Compound  Symmetry  Case  Functional  Remark  Result  observed
ordered AlP0.5Sb0.5  P3m1, trigonal  +3% uniaxial strain along [11-20], other dimensions held  HSE06  -  computed band gap 0.71 eV  -
barium titanium nitride (BaTiN2)  I-42d, tetragonal  -  PBEsol  -  mean electron mass 1.44 m_e  -
HfPtZn2 intermetallic  F-43m, cubic  -  MACE-MPA-0 (machine-learned potential)  -  lowest optical phonon at the zone centre (negative if imaginary) 98.45 cm⁻¹  -
tantalum tungsten molybdenum phosphide (TaWMoP3)  Cm, monoclinic  -  PBEsol  -  density of states within about 0.2 eV of the Fermi level 0.484 states/eV per atom; shear modulus (Hill average) 139.9 GPa; Young's modulus (Hill average) 350.3 GPa; Drude plasma energy (mean over directions) 4.811 eV; resistivity times mean free path, ρλ (mean over directions) 11.37 10⁻¹⁶ Ω m²; Poisson's ratio (Hill average) 0.252  -
barium rhodium germanide (BaRhGe3)  Fmm2, orthorhombic  -  r2SCAN  -  volume 21.2 Å³/atom  -
Cd6S5Se  Pmm2, orthorhombic  -  LDA  -  computed smallest direct gap 0.590 eV  -
Zr3Ni intermetallic  P4/mmm, tetragonal  -  PBEsol  -  phonon-limited resistivity at 300 K 42.6 μΩ cm  -
TaWIr6 intermetallic  P-6m2, hexagonal  -  PET-OMat-S (machine-learned potential)  without LO-TO splitting  top optical phonon 202 cm-1  -
magnesium lanthanum titanium oxide (MgLa2TiO6)  C2/m, monoclinic  -  SCAN+rVV10  -  computed smallest direct gap 3.894 eV  -
cesium aluminum hydride (Cs2AlH5)  P4/mmm, tetragonal  -  PBEsol+D3(BJ)  -  energy of formation -0.43 eV/atom  -
ordered Ge0.125Si0.875  Pmm2, orthorhombic  +3% uniaxial strain along [001], other dimensions held  r2SCAN  -  energy relative to the unstrained cell 9.071 meV/atom; uniaxial stress, positive in tension 4.748 GPa  -
iron aluminum germanide (Fe3Al2Ge)  P-3m1, trigonal  -  LDA  -  density of states within about 0.2 eV of the Fermi level 0.905 states/eV per atom; spin polarisation near the Fermi level -47.29 %; largest spin moment on one atom 0.444 μB  -
RbClF  I4/mmm, tetragonal  -  HSE03  -  volume 25.7 Å³/atom  -
AlPOS3  P1, triclinic  -  PBEsol  -  lowest optical phonon at the zone centre (negative if imaginary) 91.22 cm⁻¹; mean electronic relative permittivity 4.482; long-wavelength refractive index (mean over directions) 2.117  -
AuNi5 intermetallic  Cmmm, orthorhombic  -  PBEsol+SOC  -  net moment 0.45 μB/atom  -
MgGeO3  R32, rhombohedral  -  PBEsol  -  volume 9.7 Å³/atom  MgGeO3 (C2/c): volume 10.88 Å³/atom (293 K, diffraction)
Fe3Rh intermetallic  Pm-3m, cubic  -  LDA  not the ground state; doubtful  energy of formation -0.02 eV/atom  -
La2NiIr intermetallic  Cm, monoclinic  -  PBEsol+DMFT  -  largest lasting moment of a d shell in the paramagnet 0.070 μB; largest instantaneous moment of a d shell 1.042 μB; mass enhancement of the quasiparticles 1.066  -
L21 ScPd2In  -  -  PBEsol  -  volume 17.0 Å³/atom  -
PtNiAl2 intermetallic  I-4m2, tetragonal  -  AM05  -  computed band gap 0.00 eV  -
ordered Sr0.5Ca0.5Se3  P-4, tetragonal  on the lattice of SrCaS6  LDA  -  computed smallest direct gap 1.102 eV  -
TaCuGeSi  P4/nmm, tetragonal  -  LDA  -  volume 14.1 Å³/atom  -
ScPt2Sn intermetallic  I4/mmm, tetragonal  -  AM05  -  density of states within about 0.2 eV of the Fermi level 0.502 states/eV per atom; mean Fermi velocity 6.076 10⁵ m/s  -
ordered ZnSe0.8Te0.2  R3m, rhombohedral  -  r2SCAN  -  mean electron mass 0.12 m_e  -